DFT-HSE06 predicts that BaDyCuTe3 (Cmcm) (remark: 4f levels left out) has a theoretical min. direct gap of 1.44 eV.
DFT-HSE06 predicts that YBi2HO4 (P4/mmm) has a theoretical min. direct gap of 2.85 eV.
HSE06+D3 gives magnesium gallium selenide (MgGa2Se4) (I-42m) a theoretical min. direct gap of 2.28 eV, a crystallographic density Dx of 4.73 g/cm^3 and an E_hull (compound itself excluded from the hull) of 22 meV/atom. Experimentally, MgGa2Se4 (defect chalcopyrite-like, tetragonal, I-4) has a band gap of 2.96 eV (powder, 300 K, UV-Vis-NIR diffuse reflectance).
DFT-HSE06 gives ZnBeTe2 (Pmc2_1) a theoretical min. direct gap of 2.74 eV.
r²SCAN+U gives KCoO2 (P4/nmm) a theoretical min. direct gap of 1.89 eV.
DFT-HSE06 predicts that hafnium nitride iodide (HfNI) (R-3m) has a theoretical min. direct gap of 2.99 eV.
DFT-HSE06 gives Cs3AlS3 (C2/m) a theoretical min. direct gap of 3.75 eV.
DFT-HSE06 gives PbBr3 (P21/c) a theoretical min. direct gap of 2.78 eV.
DFT-HSE06 gives copper antimony ditelluride (CuSbTe2) (P6_3mc) a theoretical min. direct gap of 0.80 eV.
DFT-HSE06 predicts that lutetium oxyfluoride (LuOF) (R-3m) has a theoretical min. direct gap of 6.95 eV.
DFT-HSE06 gives CaCu2S2 (P4_2/m) a theoretical min. direct gap of 1.81 eV.
DFT-r2SCAN predicts that Cs2Ba2Mg3(CO3)6 (R-3) has a theoretical min. direct gap of 3.70 eV.
DFT-HSE06 predicts that InGaTe5 (I-4) has a theoretical min. direct gap of 1.54 eV.
DFT-r2SCAN predicts that Rb2ZrO3 (Cmce) has a theoretical min. direct gap of 3.95 eV.
DFT-HSE06 gives PbThSi2O8 (I-4m2) a theoretical min. direct gap of 2.06 eV.
DFT-HSE06 gives Ruddlesden-Popper Sr2HfO4 (I4/mmm) a theoretical min. direct gap of 5.44 eV.
DFT-HSE06 gives rubidium tetrabromopalladate (Rb2PdBr4) (I4/mmm) a theoretical min. direct gap of 2.76 eV.
DFT-HSE06 predicts that RaBaO2 (Pmmn) has a theoretical min. direct gap of 3.15 eV.
r²SCAN+rVV10 gives rhombohedral ZnIn2S4 (R3m) a theoretical min. direct gap of 0.56 eV. In the lab, it shows a band gap of 2.86 eV (single crystal, optical absorption at room temperature).
DFT-HSE06 predicts that AcMgI5 (P2/m) has a theoretical min. direct gap of 2.78 eV.
DFT-HSE06 predicts that orthorhombic cesium lead bromide has a theoretical min. direct gap of 2.65 eV.
DFT-HSE06 predicts that lead metagermanate (PbGeO3) (R-3) has a theoretical min. direct gap of 4.31 eV.
DFT-HSE06 predicts that Y3AlO6 (Cmc2_1) has a theoretical min. direct gap of 6.21 eV.
r²SCAN+U gives Mn2FeTaO6 (R3) a theoretical min. direct gap of 1.92 eV.
DFT-HSE06 gives LiZnSbS4 (I-4) a theoretical min. direct gap of 2.93 eV.
r²SCAN+rVV10 predicts that Na3Sm2Er3Cl18 (P-6) (remark: 4f levels left out) has a theoretical min. direct gap of 4.66 eV.
DFT-HSE06 predicts that InHf2SbO8 (C2/m) has a theoretical min. direct gap of 4.19 eV.
HSE06+D3 predicts that RbLi2Bi (Pmmn) has a theoretical min. direct gap of 0.98 eV, a crystallographic density Dx of 4.58 g/cm^3 and an E_hull (compound itself excluded from the hull) of 32 meV/atom.
DFT-r2SCAN predicts that Ba2ScO2(BO3) (Pnma) has a theoretical min. direct gap of 4.10 eV.
DFT-HSE06 gives Rb2PdF4 (C2/m) a theoretical min. direct gap of 4.53 eV.
DFT-r2SCAN predicts that Rb2Pb2O3 (I2_13) has a theoretical min. direct gap of 2.18 eV.
DFT-HSE06 predicts that WSeBr (P-1) has a theoretical min. direct gap of 0.95 eV.